Calculated properties

## C₃Hf₂Ti (P2/m, No. 10), (001) plane strained biaxially by -3.6%
WC results
remark: doubtful: it includes the strain energy of another functional's geometry
energy relative to the unstrained cell: 57.16 meV/atom

## Cu2HgSnSe4 (I-4), -1% biaxial strain in the (001) plane
SevenNet-l3i5 (machine-learned potential) results
volume: 25.4 Å³ per atom
experimental value: unstrained Cu2HgSnSe4 (I-42m): volume 24.25 Å³/atom (diffraction)

## InS₃Sc, 2D form
HSEsol results
ionization potential: 7.12 eV

## BP (P63/mmc)
LDA results
remark: doubtful
elastic constant C44: 9.00 GPa
Poisson's ratio (Hill average): 0.224
experimental value: BP (F-43m): Poisson's ratio 0.19

## manganese phosphorus trisulfide (MnPS₃) (C2/m, No. 12), shear strain of +1.8% between the [010] and [100] directions
LDA results
net moment: 0.00 μB per atom

## Zr3SiO8 (R-3m)
PBEsol results
density: 5.741 g/cm³
mean distance to the nearest neighbour: 1.895 Å
lattice constant a: 6.898 Å
lattice constant c: 9.050 Å
mean distance from the Zr site to its 6 nearest neighbours: 2.180 Å

## Al₄CoMnNi₄ (P4mm, No. 99)
LAK results
net moment: 0.54 μB per atom

## PZnZr (P6̄2m, No. 189), uniaxially strained by +1.2% along [0001]
PBEsol results
volume: 15.6 Å³ per atom

## Fe₂NiPt (Pmmm, No. 47), +4.5% biaxial strain in (010), no Poisson relaxation
EAM (force field) results
energy relative to the unstrained cell: 46.16 meV/atom
mean in-plane stress, positive in tension: 12.59 GPa

## ordered Cd₀.₅Zn₀.₅O (P3m1, No. 156)
r2SCAN results
remark: doubtful: it includes the strain energy of another functional's geometry
energy of formation: -1.36 eV per atom

## C₅Si₃Ti₂ (R3m, No. 160)
PBE results
remark: without LO-TO splitting
top optical phonon: 816 cm⁻¹

## O₃SiSn (R32, No. 155)
PBEsol results
computed band gap: 0.00 eV

## CdZn4Te5 (I-4m2), at 6 GPa
PBEsol results
change in volume: -9.354 %

## zinc telluride (ZnTe) (R3m, No. 160)
PBE results
density: 5.432 g/cm³
mean distance to the nearest neighbour: 2.674 Å
lattice constant a: 4.371 Å
lattice constant c: 10.69 Å
shortest distance from Zn to another atom: 2.674 Å
experimental value: ZnTe (F-43m): density 5.54 g/cm³ (286 K)

## Cd4SeTe3 (P3m1), -2% biaxial strain in the (0001) plane
bond-order (force field) results
remark: without LO-TO splitting
top optical phonon: 214 cm⁻¹

## Co₃Ta (R3̄m, No. 166), uniaxially strained by +4.5% along [0001]
PBE results
density of states within about 0.4 eV of the Fermi level: 1.196 states/eV per atom
energy relative to the unstrained cell: 27.27 meV/atom
uniaxial stress, positive in tension: 16.07 GPa

## B2 CoAl (Pm-3m)
PBE results
bulk modulus: 181 GPa
experimental value: bulk modulus 162 GPa (CsCl type)

## Ta3SiGe4 (P-43m)
PBE results
lowest optical phonon at the zone centre (negative if imaginary): -37.58 cm⁻¹

## LuO₈ScTa₂ (P2, No. 3)
MACE-MPA-0 (machine-learned potential) results
lowest optical phonon at the zone centre (negative if imaginary): 94.53 cm⁻¹

## D019 Ti3Ga (P63/mmc)
PBEsol results
remark: doubtful
density of states within about 0.2 eV of the Fermi level: 0.733 states/eV per atom

## Ge₂N₂O (Cmc2₁, No. 36), (010) plane strained biaxially by -2%
PBE results
lattice constant a: 9.270 Å
lattice constant b: 5.896 Å
lattice constant c: 5.089 Å
density: 4.519 g/cm³
mean distance to the nearest neighbour: 1.808 Å
shortest distance from O to its first shell of neighbours: 1.788 Å
experimental value: Ge2N2O (Cmc21): a = 9.312, b = 5.755, c = 5.105 Å (time-of-flight neutron diffraction, on the paper's own axes)

## Na2ReMoO6 (R-3), +2.4% shear strain between [1-100] and [0001]
SevenNet-0 (machine-learned potential) results
energy relative to the unstrained cell: 0.607 meV/atom
shear stress: 0.792 GPa

## BGaIn₂P₄ (Pm, No. 6)
PBEsol results
computed smallest direct gap: 0.152 eV

## AlInO₃ (R3̄c, No. 167)
SCAN results
computed band gap: 2.51 eV